Simulation summary

According to SevenNet-0 (machine-learned potential), AuGe4 in P3_121 (remark: doubtful: it relaxed to a cell whose proportions differ from the given one's by over 8%) has an atomic volume of 20.4 Å³/atom. At the EAM (force field) level, Fe2Pt2Ni3 in Cmmm shows an atomic volume of 11.8 Å³/atom. According to r²SCAN, CaIn2Bi in P4/mmm has a ΔEf of -0.44 eV atom⁻¹. At the HSE06 level, La2InO2 in I4/mmm shows a near-Fermi-level density of states (DOS, window half-width ≈ 0.2 eV) of 0.529 states/eV per atom. According to HISS, CoAg in P4/nmm has a total magnetic moment per atom of 0.98 Bohr magnetons per atom. At the r²SCAN level, TaW5Mo in Fmm2 (-4.5% equibiaxial strain in (001)) shows an atomic volume of 15.3 Å³/atom. At the HSE12 level, Ti5Se4 in I4/m (at 2.5 GPa) shows a near-Fermi-level density of states (DOS, window half-width ≈ 0.2 eV) of 0.472 states/eV per atom. According to PBEsol, Mo3C2 in Cmcm has a near-Fermi-level density of states (DOS, window half-width ≈ 0.2 eV) of 0.416 states/eV per atom. At the r²SCAN level, NbCu7 in Fm-3m (-0.8% equibiaxial strain in (001)) (remark: doubtful) shows a total magnetic moment per atom of 0.23 Bohr magnetons per atom. According to PBEsol+SOC, Ru2N in I4_1/amd has a near-Fermi-level density of states (DOS, window half-width ≈ 0.2 eV) of 1.209 states/eV per atom. At the PBEsol level, BaScAgSe3 in P21/m (+1.6% biaxial strain in the (001) plane) shows an atomic volume of 25.4 Å³/atom. According to r²SCAN, LaZrAgN in Cmcm (+1% biaxial strain in the (100) plane) has a computed bandgap energy of 0.00 eV. According to MACE-MPA-0 (machine-learned potential), AuCoS2 in P6_3/mmc has an atomic volume of 17.2 Å³/atom. At the PBEsol level, MgTl2SiTeSe3 in Cm shows a length of lattice vector a of 6.596 Å, a lattice parameter b of 11.57 Å, a c of 6.426 Å, a mass density of 6.394 g/cm3, a mean nearest-neighbour (NN) spacing of 2.598 Å and a β (conventional cell) of 119.0 deg. At the SOGGA level, BeHg4Se5 in I-4 shows a ΔEf of -0.28 eV atom⁻¹. According to r²SCAN, Pb3SnTe4 in C2/m (+1% equibiaxial strain in (001), other strain components zero) (remark: doubtful) has a harmonic mean of the directional hole effective masses of 0.121 m_e. According to rev-vdW-DF2, Ga4S4SeTe in C2/m has a computed bandgap energy of 0.00 eV. According to optB86b-vdW, Nb3Mn5Co3Zn in P3m1 (remark: doubtful: it includes the strain energy of another functional's geometry) has a ΔEf of -0.13 eV atom⁻¹. According to r²SCAN, Nb2Pt5Al in Pmmm has a near-Fermi-level density of states (DOS, window half-width ≈ 0.2 eV) of 0.941 states/eV per atom. According to LDA, AgInBi in R3m has a near-Fermi-level density of states (DOS, window half-width ≈ 0.2 eV) of 0.389 states/eV per atom. At the TM level, GaAlP2 in P3m1 shows a CBM effective mass of 0.32 m_e. According to MEAM (force field), Rh in Fm-3m (+2% uniaxial strain along [110]) has an atomic volume of 13.9 Å³/atom. Experimentally, unstrained Rh (Fm-3m) has a volume of 13.75 Å³/atom (diffraction). According to HSE06, ScCuAlSn in Pmmm has a lowest optical phonon frequency at Γ (imaginary shown as negative) of 55.27 cm⁻¹. According to MACE-MPA-0 (machine-learned potential), zinc-blende indium nitride (at 10 GPa) has an atomic volume of 15.0 Å³/atom. Experiment gives InN (P63mc) at ambient pressure a volume of 15.39 Å³/atom (diffraction).